First-principles data

Experimentally, HgO (Pnma) has a band gap of 2.19 eV (photoconductivity). When rock-salt HgO (space group Fm-3m) is calculated with HSE12s, the calculated band-gap energy is 0.00 eV. When carbon disulfide (CS2) (space group P4_2/mnm, No. 136) (pressure: 0.5 GPa) is calculated with r²SCAN+D3(BJ), the Voigt–Reuss–Hill shear modulus is 2.70 GPa, the Young's modulus (Voigt–Reuss–Hill average) is 7.35 GPa, the elastic stiffness c11 is 9.50 GPa, the elastic stiffness c12 is 8.43 GPa and the elastic stiffness c13 is 7.52 GPa. When unstrained AlAs (F-43m) is measured, the volume is 22.67 Å³/atom (diffraction). When zinc-blende aluminum arsenide ((001) in-plane biaxial strain of -3%) is calculated with PBEsol, the mean atomic volume is 22.2 Å^3/atom. We ran HSE06 on LaPtSbO6 (space group P312) (-0.8% biaxial strain in the (10-10) plane) and found that its calculated band-gap energy is 4.22 eV. When C10H14MgN4O8 (space group P-1) (+1.5% biaxial strain in the (001) plane) is calculated with rVV10, the calculated min. direct gap is 3.128 eV. We ran PET-MAD-S 1.6 (machine-learned potential) on Pb4SSe2Te (space group R3m, No. 160) and found that its formation energy is -0.64 eV/atom. We ran PBEsol on Sc6RuSe2 (space group P-62m, No. 189) and found that its mean atomic volume is 19.4 Å^3/atom. We ran PET-OMAD-S (machine-learned potential) on La2Au3AlSn4 (space group P-4m2) and found that its lowest optical-branch frequency at the BZ center (negative for an imaginary mode) is -61.59 cm-1. When Lu2SSe2 (space group Immm, No. 71) is calculated with SevenNet-0 (machine-learned potential), the mean atomic volume is 26.3 Å^3/atom. We ran r²SCAN+rVV10 on WSnS3Se (space group Pm) and found that its ⟨d⟩ from the W site to its 6 NNs is 2.465 Å. As measured, unstrained CuSiO3 (dehydrated dioptase, R-3) has a band gap of 3.52 eV (powder, 300 K, UV-VIS reflectance). We ran HSE06+D3(BJ) on copper metasilicate (CuSiO3) (space group Pmma, No. 51) ((001) in-plane biaxial strain of -0.8%) (remark: not the ground state) and found that its calculated band-gap energy is 3.79 eV. We ran PBEsol on Ag2BiTlSe4 (space group C2/m, No. 12) and found that its calculated band-gap energy is 0.00 eV. When MnSb4Se7 (space group C2/m, No. 12) (parallel spins) is calculated with PBEsol, the mean atomic volume is 25.4 Å^3/atom. We ran HSE06 on V4W (space group I4/m) and found that its bulk modulus B_0 is 228 GPa. When SO2Cl2 (space group Fdd2) (at 4 GPa) is calculated with HLE17 (remark: doubtful), the average electron effective mass is 1.79 m_0. We ran OFR2 on Hf2V3Rh (space group R-3m, No. 166) and found that its electronic DOS in a window of about ±0.2 eV centered on the Fermi energy is 0.611 states/eV per atom. When CdZr3S (space group Cmcm, No. 63) is calculated with PBEsol, the θ_D from the mean sound velocity is 279.9 K. When InB3P3As (space group Cm) (-1% biaxial strain in the (001) plane) is calculated with r²SCAN, the a is 12.86 Å, the unit cell dimension b is 3.407 Å, the lattice parameter c is 6.169 Å, the D_calc is 4.288 g cm⁻³, the mean nearest-neighbor separation is 2.058 Å and the minimum first-shell distance around In is 2.372 Å. When Sc6Si2BC (space group C2/m) is calculated with PET-OMat-S (machine-learned potential), the bulk modulus B_0 is 90 GPa. When RuCo2CuAl4 (space group I4/mmm, No. 139) ((001) in-plane biaxial strain of +1.5%) is calculated with WC, the electronic DOS in a window of about ±0.2 eV centered on the Fermi energy is 0.485 states/eV per atom. When MoCo4Al5 (space group P4/mmm, No. 123) ((001) in-plane biaxial strain of +2.4%) is calculated with r²SCAN, the mean atomic volume is 12.3 Å^3/atom. We ran HSE06 on Y3RuPb3Ge2 (space group P-62m, No. 189) and found that its formation energy is -0.53 eV/atom. When Ti4W5 (space group I4/mmm, No. 139) is calculated with r²SCAN, the elastic stiffness c33 is 327.2 GPa, the elastic stiffness c44 is 48.87 GPa, the Hill-averaged Poisson ratio is 0.363, the polycrystalline longitudinal sound velocity is 4.719 km s⁻¹, the shear sound speed (polycrystalline) is 2.190 km s⁻¹ and the θ_D from the mean sound velocity is 290.6 K. Experimentally, unstrained PbO (P4/nmm) has a smallest direct gap of 2.84 eV (300 K, optical absorption). We ran HSE06 on α-PbO (space group P4/nmm) (+4.5% shear strain between [100] and [001]) and found that its calculated min. direct gap is 3.256 eV and its harmonic mean of the directional hole effective masses is 2.370 m_0. When Ag4CuIn3 (space group P2/m, No. 10) is calculated with r²SCAN (remark: doubtful: it includes the strain energy of another functional's geometry), the formation energy is 0.03 eV/atom. When BaV3O8 (space group C2/m, No. 12) (same cell size and shape as CaV3O8) is calculated with HSE06, the calculated band-gap energy is 2.40 eV. When Pb4HgTe5 (space group I4/mmm, No. 139) (ε_biax = +2% in the (001) plane, all other strains zero) is calculated with r²SCAN, the mean nearest-neighbor separation is 3.128 Å, the minimum first-shell distance around Pb is 3.113 Å and the maximum distance from Pb to its first-shell neighbors is 3.369 Å. When Ag9Zn (space group Pmmm, No. 47) is calculated with r²SCAN, the formation energy is 0.00 eV/atom. When Mg2SnSiN4 (space group I-4, No. 82) is calculated with vdW-DF2, the harmonic mean of the directional hole effective masses is 1.144 m_0. We ran MACE-MPA-0 (machine-learned potential) on Ti3V3CN5 (space group P3m1, No. 156) (remark: without LO-TO splitting) and found that its highest optical phonon frequency at Γ is 608 cm-1. We ran PBEsol on Au8AgSn2 (space group C2/m, No. 12) and found that its electronic DOS in a window of about ±0.4 eV centered on the Fermi energy is 0.291 states/eV per atom. When HfTa2Co3Zn6 (space group Cmm2, No. 35) (same cell size and shape as HfTa2Rh3Zn6) is calculated with HSE06, the calculated band-gap energy is 0.00 eV.